[r2SCAN meta-GGA] MgZr2ScRu2 (No. 107): enthalpy of formation = -0.47 eV atom⁻¹
[optB88-vdW] Ca2Pt2Ge (Fdd2), (100) surface, 7.3 Å film: WF = 3.60 eV
[MS-B86bl] Sr4Mg3Al (No. 123), neutral vacancy on the Mg sublattice (8-fold site), pure-element reservoirs, 32-atom supercell (remark: doubtful: it includes the strain energy of another functional's geometry): formation enthalpy = 0.46 eV
[r2SCAN+D3(BJ)-ATM] AuAlS2 (No. 13), neutral vacancy on the Al sublattice, pure-element reservoirs, 32-atom supercell (remark: doubtful: it includes the strain energy of another functional's geometry): formation enthalpy = 5.76 eV
[r2SCAN meta-GGA] K3CoN6O12 (Fm-3), neutral O vacancy, 44-atom cell, from the pure elements: formation enthalpy = 2.13 eV
[r2SCAN+D3(BJ)] Zr2Te (No. 12), (100) facet, 22.8 Å slab: density of states within about 0.2 eV of the Fermi energy = 0.838 states/eV per atom
[AM05] ScPd (No. 221): density of states within about 0.4 eV of the Fermi energy = 0.730 states/eV per atom
[r2SCAN meta-GGA] CaSnN2 (No. 166), (10-10) facet, 9.5 Å slab: computed bandgap = 0.00 eV [experiment: bulk CaSnN2 (R-3m): band gap 2.3 eV (UV-vis diffuse reflectance)]
[PET-OMat-S (machine-learned potential)] CaMgZn2Al (No. 119), neutral vacancy on the Al sublattice, pure-element reservoirs, 25-atom supercell: formation enthalpy = 1.11 eV
[r2SCAN meta-GGA] Pd4Ga3Ge (No. 146), Ga-site Pb, 1 in every 12 substituted: substitutional energy = 1.65 eV
[DFT (PBEsol)] TaMo (No. 99), (110) facet, 6.8 Å slab: density of states within about 0.2 eV of the Fermi energy = 1.113 states/eV per atom
[optB88-vdW] ordered GaP0.75As0.125Sb0.125 (No. 38), neutral vacancy on the Ga sublattice (next to 1 As, 2 P and 1 Sb), pure-element reservoirs, 32-atom supercell (remark: doubtful: it includes the strain energy of another functional's geometry): formation enthalpy = 1.96 eV
[DFT (PBEsol)] La2CuNiRu2Ge4 (C222): longitudinal sound speed in the polycrystalline material = 4.755 km s⁻¹, S-wave velocity of the polycrystalline material = 2.503 km s⁻¹, elastic Debye temperature θ_D = 319.1 K
[HSE06 hybrid DFT] KHBr2 (No. 194), (11-20) facet, 10.2 Å slab: extent of the slab's atomic coordinates along the surface normal = 7.936 Å, separation of the closest pair of atoms = 1.692 Å
[DFT-LDA] Na3CrCl6 (No. 163), Cl-site S, 1 in every 24 substituted (remark: doubtful): computed widest band gap in the vicinity of the Fermi level = 0.941 eV, computed HOMO-LUMO gap = 0.060 eV
[DD-r2SCANH] Rb2CdCl2Br2 (No. 139), Br-site Se, 1 in every 10 substituted: computed HOMO-LUMO gap = 3.546 eV, net spin magnetic moment per cell = 1 Bohr magnetons, maximum spin magnetic moment on a single atom = 0.539 Bohr magnetons